Simulation summary

With DFT-LDA, we obtain for chalcopyrite ZnGeAs2 a computed Eg^dir of 0.227 eV. In experiments on it, the band gap is 1.15 eV (chalcopyrite, at Γ). With DFT (PBEsol), we obtain for ordered Ba0.5Sr0.5AlF5 (C2, monoclinic) a computed Eg^dir of 6.884 eV. With r2SCANh, we obtain for alpha-Mg2C3 (+2% biaxial strain in (001), no Poisson relaxation) a computed Eg^dir of 3.378 eV. With GW (G0W0@r2SCAN), we obtain for ordered Mg0.4Zn0.6Te (Imm2, orthorhombic) a computed Eg^dir of 2.882 eV. Calculations on Ba2AlBiO6 (Fm-3m, cubic) with B3PW91 yield a computed Eg^dir of 1.661 eV. With DFT-LDA, we obtain for Pb7SSe5Te (R3m, rhombohedral) (+3% [0001] uniaxial strain, lateral dimensions fixed) a computed Eg^dir of 0.409 eV. With GW (G0W0@r2SCAN), we obtain for MgAgInTe3 (Cm, monoclinic) a computed Eg^dir of 1.374 eV. With B3PW91, we obtain for CaInAlSe4 (I-4) (+2% biaxial strain in the (100) plane, other dimensions held) a computed Eg^dir of 3.528 eV. Calculations on Al2Se3 (Pna2_1, orthorhombic) (+0.8% uniaxial deformation along [100]) with TPSSh yield a computed Eg^dir of 1.828 eV. Measurements on unstrained Al2Se3 (wurtzite, P63mc) find a band gap of 3.1 eV (298 K). With DFT (PBEsol), we obtain for cubic spinel ZnGa2O4 (-0.8% uniaxial deformation along [001]) a computed Eg^dir of 2.722 eV. Calculations on C8H4N2 (P2_1/c, monoclinic) with HSE06+D3 yield a computed Eg^dir of 4.347 eV. Calculations on ordered Sb2Se0.25S1.25Te1.5 (Pm, monoclinic) with LC-ωPBE yield a computed Eg^dir of 3.826 eV. Calculations on PbTaNO2 (P4/mmm, tetragonal) (with the lattice vectors of BaTaNO2) with GW (G0W0@PBE) yield a computed Eg^dir of 1.304 eV. Calculations on Sb2SO5 (Cm, monoclinic) (external pressure of 5 GPa) with PBEsol+D3 yield a computed Eg^dir of 2.994 eV. With HSE06 hybrid DFT, we obtain for rock salt ZnO (Fm-3m, cubic) a computed Eg^dir of 3.913 eV. In the lab, ZnO (adamantine, P63mc) shows a band gap of 3.3 eV (300 K). Calculations on Ca3GeO (Imma, orthorhombic) (+1.5% uniaxial deformation along [010]) with HSE06 hybrid DFT yield a computed Eg^dir of 0.548 eV, an energy relative to the unstrained structure of 1.696 meV per atom and a σ_uniaxial (tensile > 0) of 1.688 GPa. Experiment gives unstrained Ca3GeO (Imma) a band gap of 0.8 eV (powder, diffuse reflectance). With HSE06 hybrid DFT, we obtain for ordered SnS0.5Se0.5 (R3m, rhombohedral) a computed Eg^dir of 1.194 eV. With DFT-LDA, we obtain for Ba2SrMgTe4 (P2/m) a computed Eg^dir of 1.545 eV. Calculations on Sc2S3 (Fddd, orthorhombic) (+1.6% uniaxial deformation along [001]) with HSE06 hybrid DFT yield a computed Eg^dir of 2.007 eV, a directional harmonic mean hole mass ⟨1/mh*⟩⁻¹ of 0.512 m_0, an energy relative to the unstrained structure of 1.844 meV per atom and a σ_uniaxial (tensile > 0) of 1.722 GPa. As measured, unstrained Sc2S3 (Fddd) has a band gap of 2.8 eV. Calculations on chalcopyrite CdGeAs2 ((100) biaxial strain, ε = -1.2%) with B3LYP (remark: doubtful: the gap is so narrow that the bands may be crossed or inverted) yield a computed Eg^dir of 0.131 eV. Experiment gives unstrained CdGeAs2 (I-42d) a band gap of 0.56 eV (295 K, infrared transmission). With r2SCAN meta-GGA, we obtain for Cd3Zn5S6Se2 (P3m1) a computed Eg^dir of 1.314 eV. With HSE12s, we obtain for a sheet of Ge2SeTe (-1.5% uniaxial strain along a shortest lattice vector) a computed Eg^dir of 0.960 eV and a directional harmonic mean hole mass ⟨1/mh*⟩⁻¹ of 0.100 m_0. With evGW@r2SCAN, we obtain for Cs2PtC6N6 (P-31m, trigonal) a computed Eg^dir of 10.36 eV. With B3LYP, we obtain for LaFCl2 (R3m, rhombohedral) (+1.5% [1-100] uniaxial strain, lateral dimensions fixed) a computed Eg^dir of 6.460 eV.